DFT results

With DFT (PBEsol), we obtain for RbNaLi2Se2 [P4mm] (remark: without LO-TO splitting) a top zone-centre optical mode of 392 cm⁻¹.
Calculations on TaCr2Mn [F-43m] (+2.4% biaxial strain in the (111) plane, other dimensions held) with DFT (r2SCAN) (remark: without LO-TO splitting) yield a top zone-centre optical mode of 276 cm⁻¹.
Calculations on Te [P3_121] (+1% uniaxial strain along [0001]) with GW (G0W0@r2SCAN) yield a calculated band gap of 0.9 eV. As measured, unstrained Te (P3121) has a band gap of 0.34 eV (bulk).
Calculations on VSnS2Se2 [P-3m1] (-2% biaxial strain in the (0001) plane) with OFR2 yield a net magnetization of 0.2 μ_B/atom.
Calculations on Cd3ZnS2Te2 [P3m1] (at 3 GPa) with hybrid DFT (HSE06) yield a length of lattice vector a of 4.242 Å, a cell length c of 13.95 Å, a mass per unit volume of 5.516 g cm⁻³, an average nearest-neighbor distance of 2.509 Å, a minimum first-shell distance around Te of 2.613 Å and a maximum distance from Te to its first-shell neighbors of 2.790 Å.
With hybrid DFT (HSE06), we obtain for Li2CaOSe [P4/mmm] a length of lattice vector a of 4.090 Å, a cell length c of 4.610 Å, a mass per unit volume of 3.208 g cm⁻³ and an average nearest-neighbor distance of 2.266 Å.
Calculations on CGe5 [P3m1] with DFT (PBEsol) yield a D(E) averaged from about 0.2 eV below to about 0.2 eV above E_F of 0.102 states/eV per atom.
With r2SCAN+D4, we obtain for In3Al3Sb2As4 [P3m1] a calculated band gap of 0.6 eV.
Calculations on Y2Ag2TeSe3 [Cm] with PET-MAD-S 1.6 (machine-learned potential) yield a G_H of 24.96 GPa, a Hill Young's modulus E_H of 64.45 GPa, an ω_max(Γ) of the simulation cell of 192.6 cm⁻¹, an excess enthalpy over a mechanical mixture of P-421m YAgSe2 and P-421m YAgTe2 of 8.755 meV/atom, a Poisson's ratio (Hill) of 0.291 and a v_L (polycrystal) of 3.726 km s⁻¹.
Calculations on PtBr2ClI [C2/m] with rev-vdW-DF2 yield a volume per atom of 28 Å^3/atom.
With DFT (r2SCAN), we obtain for wurtzite AlAs [P6_3mc] (at 1 GPa) a volume per atom of 23 Å^3/atom. Experiment gives AlAs (F-43m) at ambient pressure a volume of 22.67 Å³/atom (diffraction).
With DFT (PBEsol), we obtain for CaMgSeS [Amm2] (-3.6% uniaxial strain along [010], other dimensions held) (remark: without LO-TO splitting) a top zone-centre optical mode of 367 cm⁻¹.
Calculations on Ta2CrCu [Fm-3m] with MACE-MPA-0 (machine-learned potential) (remark: without LO-TO splitting) yield a top zone-centre optical mode of 232 cm⁻¹.
With DFT (PBEsol), we obtain for Be4SiC3N8 [C2] a volume per atom of 10 Å^3/atom.
Calculations on 10H-SiC [P3m1] (+1% uniaxial strain along [0001]) with GFN1-xTB (tight binding) yield a volume per atom of 11 Å^3/atom. Experimentally, unstrained SiC (P3m1) has a volume of 10.34 Å³/atom (diffraction).
Calculations on InAlGa2O6 [Cm] with DFT (r2SCAN) yield a CBM effective mass of 0.28 m₀.